## Mg3Cd (space group P63/mmc)
PBEsol results
lattice parameter a: 6.274 Å
unit cell dimension c: 4.962 Å
expt.: a = 6.26, c = 5.07 Å (DO19)

## foordite (tin niobate)
r²SCAN results
lattice parameter a: 17.168 Å
b-axis lattice constant: 4.892 Å
unit cell dimension c: 5.586 Å
β angle: 91.40 degrees
expt.: SnNb2O6 (C2/c): a = 17.12 Å (film, 20 nm, X-ray diffraction, on the paper's own axes)

## beta-cadmium tellurite (space group Pnma)
r²SCAN+D4 results
lattice parameter a: 7.425 Å
b-axis lattice constant: 14.506 Å
unit cell dimension c: 11.027 Å
expt.: a = 7.458, b = 14.522, c = 11.046 Å (293 K, diffraction, on the paper's own axes)

## zirconium trisulphide (ZrS$_3$) (space group P2$_1$/m)
r²SCAN+D3 results
lattice parameter a: 5.138 Å
b-axis lattice constant: 3.633 Å
unit cell dimension c: 8.993 Å
β angle: 97.27 degrees
expt.: a = 5.111, b = 3.618, c = 8.973 Å (powder XRD at room temperature, on the paper's own axes)

## Ba3InS4Cl (space group I4/mcm)
PBE0 results
lattice parameter a: 8.401 Å
unit cell dimension c: 14.454 Å
expt.: a = 8.361, c = 14.381 Å (296 K, diffraction)

## NaCl-type sodium iodide
LAK results
lattice parameter a: 6.475 Å
expt.: a = 6.46 Å (300 K)

## Heusler Ru$_2$MnGa
HSEsol results
lattice parameter a: 5.926 Å
expt.: a = 5.992 Å (L21, 298 K)

## MoB-type tungsten monoboride
r²SCAN+D3 results
lattice parameter a: 3.118 Å
unit cell dimension c: 16.835 Å
expt.: a = 3.115, c = 16.92 Å (α-MoB type, tetragonal)

## K$_3$B$_6$O$_{10}$Br (space group R3m)
r²SCAN results
lattice parameter a: 10.124 Å
unit cell dimension c: 8.872 Å
expt.: a = 10.115, c = 8.859 Å (293 K, diffraction)

## pyrochlore ytterbium dititanate
revPBE+D3 results
lattice parameter a: 10.054 Å
expt.: a = 10.034 Å (293 K, diffraction)

## holmium vanadate (HoVO$_4$) (space group I4$_1$/amd)
r²SCAN+D3 results
lattice parameter a: 7.069 Å
unit cell dimension c: 6.239 Å
expt.: a = 7.121, c = 6.293 Å (diffraction)

## dwornikite (NiSO$_4$·H$_2$O)
HSE06 results
lattice parameter a: 6.744 Å
b-axis lattice constant: 7.754 Å
unit cell dimension c: 7.454 Å
β angle: 116.16 degrees
expt.: a = 6.829, b = 7.605, c = 7.463 Å (monoclinic kieserite type (alpha), single crystal, 293 K, C2/c setting, single-crystal XRD, on the paper's own axes)

## Cu2MgSiS4 (space group Pmn21)
vdW-DF3-opt2 results
lattice parameter a: 7.554 Å
b-axis lattice constant: 6.407 Å
unit cell dimension c: 6.185 Å
expt.: a = 7.563, b = 6.448, c = 6.179 Å (single crystal, single-crystal X-ray diffraction, on the paper's own axes)

## C15 GdFe$_2$
PBE results
lattice parameter a: 7.312 Å
expt.: a = 7.43 Å (MgCu2 type, powder, X-ray diffraction)

## cubic spinel cadmium indium oxide
PBE results
lattice parameter a: 9.313 Å
expt.: a = 9.166 Å (spinel, powder)

## EuZnGeS$_4$ (space group Fddd)
BLYP results
lattice parameter a: 12.558 Å
b-axis lattice constant: 21.036 Å
unit cell dimension c: 21.177 Å
expt.: a = 12.234, b = 20.398, c = 20.682 Å (296 K, diffraction, on the paper's own axes)

## Hg$_3$AsS$_4$Br (space group P6$_3$mc)
vdW-DF-cx results
lattice parameter a: 7.471 Å
unit cell dimension c: 9.171 Å
expt.: a = 7.43, c = 9.364 Å (hexagonal)

## K2ZnSn2Se6 (space group P4/ncc)
SCAN results
lattice parameter a: 8.247 Å
unit cell dimension c: 19.610 Å
expt.: a = 8.151, c = 19.57 Å (293 K, diffraction)

## sulvanite copper niobium sulfide
PBE results
lattice parameter a: 5.541 Å
expt.: a = 5.5 Å (294 K, diffraction)

## B2 YIr (space group Pm-3m)
vdW-DF2 results
lattice parameter a: 3.517 Å
expt.: a = 3.4 Å

## K2NiF4-type distrontium titanate
revPBE results
lattice parameter a: 3.950 Å
unit cell dimension c: 12.741 Å
expt.: a = 3.884, c = 12.589 Å (295 K, powder XRD)

## AlB2-type yttrium diboride
BLYP results
lattice parameter a: 3.318 Å
unit cell dimension c: 3.913 Å
expt.: a = 3.304, c = 3.846 Å (AlB2 type)

## tetraberyllium boride (Be$_4$B) (space group P4/nmm)
SCAN results
lattice parameter a: 3.342 Å
unit cell dimension c: 7.009 Å
expt.: a = 3.369, c = 7.05 Å (diffraction)

## table salt (NaCl)
RPBE results
lattice parameter a: 5.841 Å
expt.: a = 5.64 Å (298 K)